DFT results

Calculations on monoclinic AlNbO4 (space group #12) (-1.5% uniaxial strain along [010]) with HSE06+BSE yield a binding energy of the lowest direct exciton of 1.071 eV, an energy of the lowest bright exciton of 4.473 eV and a refractive index at 589 nm with excitons of 2.081.
With r2SCAN+rVV10, we obtain for Sn2PbGeSe2Te2 (space group #6) (+0.8% biaxial strain in the (001) plane) (remark: without LO-TO splitting) a highest zone-center phonon frequency of 194 cm-1.
Calculations on LiMgN (space group F-43m) with LDA yield a calculated band gap of 2.45 eV. When LiMgN (alloy, Fm-3m) is measured, the band gap is 3.2 eV (photoacoustic spectroscopy).
Calculations on Cd3Mg3S5Te (space group P3m1) with r2SCAN yield a mean electron effective mass of 0.21 m_e.